Computed values

Compound	Symmetry	observed	Functional	Result
Mg2ZnCl6	C2/m	-	PET-OMat-S+D3(BJ) (machine-learned potential)	shear modulus (Hill average) 14.66 GPa; Young's modulus (Hill average) 37.06 GPa
NaCl-type SnTe	-	shear modulus 20.8 GPa (isotropic average of measured elastic constants), Young's modulus 51.2 GPa (ultrasonic pulse echo), C11 109.3 GPa (298 K), C12 2.1 GPa (298 K), C44 11.33 GPa (rock salt, 300 K), Poisson's ratio 0.267 (isotropic average of measured elastic constants)	r2SCAN+rVV10	shear modulus (Hill average) 31.87 GPa; Young's modulus (Hill average) 77.83 GPa; elastic constant C11 136.2 GPa; elastic constant C12 1.65 GPa; elastic constant C44 18.32 GPa; Poisson's ratio (Hill average) 0.221